Formula	Symmetry	Case	Method	Remark	Result	measured
PbCdSn2Se4	Imma	-	DFT (PBEsol)	-	volume 25.8 Å³ per atom	-
V4Pd	Fmmm	-	DFT (PBEsol)	without LO-TO splitting	highest zone-center phonon frequency 270 cm⁻¹	-
BaCd2P2	P-3m1	(11-20) in-plane biaxial strain of +3%	DFT (PBEsol)	-	volume 25.8 Å³ per atom	-
UFe2P2	P4/nmm	+1% biaxial strain in the (001) plane	MACE-MPA-0 (machine-learned potential)	without LO-TO splitting	highest zone-center phonon frequency 361 cm⁻¹	-
PuNTe	P4/nmm	+2% biaxial strain in the (001) plane	DFT-LDA	-	net magnetic moment 1.16 μB per atom	-
NaErTe2	R-3m	-	r2SCAN meta-GGA	-	volume 31.3 Å³ per atom	-
Sr4ZnO5	I4	-	AM05	-	mean electron effective mass 0.35 electron masses	-
TlAlW2O8	P-3m1	-	MACE-MPA-0 (machine-learned potential)	-	lowest optical phonon at the zone centre (negative if imaginary) 30.68 cm⁻¹	-
Sc4NO3	Pm-3m	-	GAM	-	density of states within about 0.2 eV of the Fermi level 0.371 states/eV per atom; shear modulus (Hill average) 111.7 GPa; Young's modulus (Hill average) 275.1 GPa; elastic constant C11 341.9 GPa; elastic constant C12 85.41 GPa; elastic constant C44 101.8 GPa	-
Cs2Rb2KCuSb2	R-3m	(10-10) in-plane biaxial strain of -2%	HSE06 hybrid DFT	-	calculated smallest direct gap 1.547 eV; energy relative to the unstrained cell 2.883 meV/atom; mean in-plane stress, positive in tension -0.545 GPa	-
SrAsH	R3m	(0001) in-plane biaxial strain of +0.75%	B1WC	-	calculated smallest direct gap 2.384 eV; median energy of the optical transitions 5.373 eV	-
ordered CdSe0.5Te0.5	P3m1	-	bond-order (force field)	-	shear modulus (Hill average) 17.91 GPa; Young's modulus (Hill average) 47.22 GPa; energy relative to the Pmn21 structure 8.89 meV/atom; Poisson's ratio (Hill average) 0.319; longitudinal speed of sound in a polycrystal 3.394 km/s; transverse speed of sound in a polycrystal 1.751 km/s	-
La4CuO7	C2/m	-1.6% uniaxial strain along [100]	PBEsol+DMFT	-	largest lasting moment of a d shell in the paramagnet 0.095 μB; largest instantaneous moment of a d shell 0.741 μB; mass enhancement of the quasiparticles 1.386	-
thallium fluoride	Pbcm	-	rev-vdW-DF2	-	formation energy -1.79 eV per atom	formation enthalpy = -325 kJ/mol (298 K)
UCo4Ga	F-43m	-	PET-OMat-S (machine-learned potential)	-	lowest optical phonon at the zone centre (negative if imaginary) -81.30 cm⁻¹	-
GdTaS4	C2/c	-	SevenNet-0 (machine-learned potential)	-	lowest optical phonon at the zone centre (negative if imaginary) 52.31 cm⁻¹	-
GdOH	R-3m	(0001) in-plane biaxial strain of +3%	HSE06 hybrid DFT	-	mean electron effective mass 0.70 electron masses	-
BaGeAs2O8	C2/m	-	SevenNet-l3i5 (machine-learned potential)	-	formation energy -1.69 eV per atom	-
K2VBr6	Fm-3m	ferromagnetic	mBEEF	-	density of states within about 0.4 eV of the Fermi level 0.455 states/eV per atom; spin polarisation near the Fermi level 96.25 %; largest spin moment on one atom 1.322 μB	-
C10H6N2O4	P-1	4.5 GPa	HSE06+D3(BJ)	doubtful: the cell isn't fully relaxed	volume 8.4 Å³ per atom	C10H6N2O4 (P-1) at ambient pressure: volume = 10.78 Å³/atom (diffraction)
C8H12N4	P-1	at 1 GPa	r2SCAN+D3(BJ)	-	lowest optical phonon at the zone centre (negative if imaginary) 85.46 cm⁻¹	-
Cd3Hg2STe4	R3m	-	r2SCAN meta-GGA	without LO-TO splitting	highest zone-center phonon frequency 245 cm⁻¹	-
nitrogen	C2/c	-	BEEF-vdW	-	volume 21.6 Å³ per atom	-
Ga4InAs2Sb3	Imm2	-	SevenNet-0+D3(BJ) (machine-learned potential)	-	formation energy -0.14 eV per atom	-